Computed values

We ran Boltzmann equation in the hybrid HSE06 on TaBO4 [I41/amd] (temperature: 300) and found that its orientationally averaged κph at T = 300 K from the BTE with HSE06 force constants is 48.37 W/mK, its lowest directional lattice thermal conductivity at 300 K from the Boltzmann transport equation with HSE06 is 44.69 W/mK, its max/min LTC anisotropy at 300 K (DFT-HSE06 + BTE) is 1.25, its mode-averaged relative phonon linewidth ⟨Γ/ω⟩ (HSE06 + BTE, 300 K) is 0.62 % and its wave-like tunneling fraction of κL at 300 K from the Boltzmann transport equation with HSE06 is 0.94 %.
When the (110) facet of WK2OF6 [Cm, No. 8] is calculated with r2SCAN+U+rVV10, the surface energy per unit area is 0.20 J/m^2.
We ran r2SCAN+rVV10 on beta-brass (ZnCu) and found that its bulk modulus B0 is 142 GPa. As measured, ZnCu (Pm-3m) has a bulk modulus of 116.2 GPa (298 K, adiabatic).
We ran r2SCAN on the (010) facet of Sn2InTeSe2 [Imm2, No. 44] and found that its surface energy per unit area is 0.12 J/m^2.
When Mg3HfNi8Ga4 intermetallic [Pm-3m, No. 221] is calculated with a learned potential, quasi-harmonic to first order, on a structure that the potential relaxed and DFT didn't, the MLIP-predicted CLTE at T = 300 K, averaged over the three axes is 14.9 ppm/K, the average linear CTE (300–1000 K, MLIP) is 15.6 ppm/K, the thermodynamic Grüneisen parameter at 300 K computed with a machine-learned interatomic potential is 2.00, the thermal pressure coefficient at 300 K from a machine-learning potential is 5.93 MPa/K, the linear thermal expansion coefficient along the a axis at 300 K from a machine-learning potential is 14.9 ppm/K and the MLIP-predicted axial thermal expansion coefficient αb at 300 K is 14.9 ppm/K.
We ran r2SCAN on the strontium calcium aluminum silicide SrCa3Al3Si5 [P-6m2, No. 187] and found that its G-modulus is 40 GPa and its elastic modulus is 98 GPa.
We ran r2SCAN on AlFe14CrTi6Si6 [R-3, No. 148] and found that its formation enthalpy is -0.43 eV per atom.
When the potassium sodium platinum oxide KNaPtO2 [Pmmn, No. 59] is calculated with r2SCAN, the cell volume per atom is 15.5 A^3/atom.
We ran r2SCAN on NdB2C [Pmma, No. 51] and found that its electrical resistivity at 300 K is 17.4 μΩ·cm.
When Sn7In2AuIr8Ta9 [I-4m2, No. 119] is calculated with r2SCAN, the cell volume per atom is 19.9 A^3/atom.
We ran PBEsol on the lithium scandium oxide LiSc2O3 [P-3m1, No. 164] and found that its logarithmically averaged phonon energy ħω_log is 21.3 meV, its London penetration depth λL in the clean limit is 75 nm, its superconducting coherence length in the clean limit is 22 nm, its relative width of the superconducting gap distribution on the Fermi surface is 54 % and its electron–phonon coupling constant times mean square phonon energy is 806 meV².
We ran r2SCAN on AlHf2C MAX phase [P63/mmc, No. 194] and found that its bulk modulus B0 is 145 GPa.
We ran HSE06 on Li3GeSb3Te7 [R3m, No. 160] and found that its calculated minimum vertical gap between the valence and conduction bands is 1.16 eV.
When Li3Cu2Zn4 intermetallic [P-3m1, No. 164] is calculated with r2SCAN, the fully quasi-harmonic mean linear thermal expansivity at T = 300 K computed with r2SCAN is 27.3 ppm/K, the proportion of the positive part of the thermal expansion coefficient α at 300 K cancelled by phonons with Grüneisen parameter γ < 0, from the r2SCAN functional is 0.00 % and the product of the modulus of elasticity E and the squared mean coefficient of linear thermal expansion at 300 K from r²SCAN is 53.2 J/(m³ K²).
When the potassium tantalum oxide K3TaO4 [P2/c, No. 13] is calculated with HSE06, the calculated bandgap is 5.47 eV.
When GdBiFe2O6 [Pmn21] is calculated with HSEsol, the calculated bandgap is 3.01 eV. Experimentally, GdBiFe2O6 (alloy, Pnma) has a band gap of 1.8 eV (UV-vis absorption).
When LaHfZr4GeNbO16 [P21, No. 4] is calculated with r2SCAN, the density ρ is 6.49 g/cm^3, the signed distance to the hull of all other phases (positive above) is 58 meV/atom and the cohesive energy is 7.08 eV per atom.
We ran r2SCAN on the magnesium gallium aluminum oxide MgGaAlO4 [Imma, No. 74] and found that its formation enthalpy is -2.82 eV per atom.
When HgCu2SiSe2S2 [C2, No. 5] is calculated with HSE06, the calculated bandgap is 1.20 eV.
When the (21-32) facet of YMnCo4 intermetallic [P-6m2, No. 187] is calculated with r2SCAN, the surface energy per unit area is 2.08 J/m^2.
When Al2CTe [I-42d] is calculated with r2SCAN, the lattice thermal conductivity along the most conductive direction at 300 K (BTE, r2SCAN) is 22.65 W/mK.
When the (110) surface of RbHg2GaO4 [P42/n] is calculated with r2SCAN, the surface energy per unit area is 0.12 J/m^2.
We ran r2SCAN on the (331) facet of iridium silicide Ir2Si [Fm-3m, No. 225] and found that its workfunction is 5.14 eV.
When the beryllium tin phosphide BeSnP2 [I-42d, No. 122] (temperature: 300, grain: 20, mass of: Be, mass: 118.7) is calculated with Boltzmann equation in PET-MAD, on a structure that the potential relaxed and DFT didn't, with Be's mass set to 118.7, the proportion of lattice thermal conductivity due to intermode tunnelling at 300 K (Boltzmann transport, ML interatomic potential, modified mass for one element) is 0.62 %, the four-phonon scattering fraction for heat-carrying phonons at 300 K (BTE, MLIP, one element's mass changed) is 18.3 %, the phonon mean free path at 50% cumulative lattice thermal conductivity at 300 K (BTE, machine-learning potential, one element's mass changed) is 184.3 nm, the lattice thermal conductivity along the a axis at 300 K from the Boltzmann transport equation using a machine learning interatomic potential, with the mass of one element altered is 45.88 W/mK, the lattice thermal conductivity along the b axis at 300 K from the Boltzmann transport equation using a machine-learning potential with the atomic mass of one element changed is 45.88 W/mK and the phonon thermal conductivity in the c direction at 300 K from the Boltzmann transport equation using a machine-learned interatomic potential, with one element's mass altered is 46.05 W/mK.
We ran strained cells' levels (r2SCAN, without spin-orbit coupling) on the copper cadmium zinc oxide Cu4CdZnO8 [P2/c, No. 13] and found that its deformation potential constant E1 for electrons is 1.2 eV.
When Pd12O6BrCl11 [P21] is calculated with r2SCAN, the formation enthalpy is -0.60 eV per atom.
We ran HSE06 on TlBaMg3V3O12 [C2/c] and found that its largest eigenvalue of the HSE06 κl tensor at 300 K is 1.30 W/mK.
When BeSiSb2 [I-42d, No. 122] is calculated with r2SCAN, the formation enthalpy is 0.03 eV per atom.
When the hafnium tantalum nitride Hf4TaN4 [I4/m, No. 87] is calculated with Eliashberg theory (on r2SCAN's linear response, with PBEsol's spin-orbit correction), the γ (r2SCAN, with SOC correction if any) is 8.80 mJ/(mol K²), the Tc (anisotropic Eliashberg, r2SCAN, any SOC correction included) is 1.5 K, the EPC constant λ is 0.48, the superconducting transition temperature from isotropic Eliashberg theory is 1.4 K, the clean-limit London penetration depth (r2SCAN, with any spin-orbit correction) is 68 nm and the ξ0 (clean limit, r2SCAN + any SOC correction) is 301 nm.
When the scandium gallium oxide Sc3GaO [Pm-3m, No. 221] (spin-orbit: if heavy) is calculated with r2SCAN, the phonon-limited resistivity at 300 K along the most conductive direction (r2SCAN, with any spin-orbit correction) is 32.49 μΩ·cm, the ρ_max/ρ_min over directions (r2SCAN, SOC-corrected where applicable) is 1.00, the electron-phonon resistivity at 77 K in the Ziman approximation is 3.46 μΩ·cm, the relative increase in electron-phonon resistivity with temperature at 300 K in r²SCAN (spin-orbit correction included, if any) is 0.396 % per K, the Drude momentum relaxation time of electrons at 300 K in r2SCAN, with any spin-orbit coupling correction included is 11.3 fs and the ħω_p (r2SCAN, incl. any SOC correction) is 3.64 eV.
We ran r2SCAN on the (100) facet of zinc beryllium telluride ZnBeTe2 [Pna21, No. 33] and found that its surface energy per unit area is 0.33 J/m^2.
We ran r2SCAN on the (201) facet of thallium gold sulfide TlAuS [Cmce, No. 64] and found that its surface energy per unit area is 0.18 J/m^2.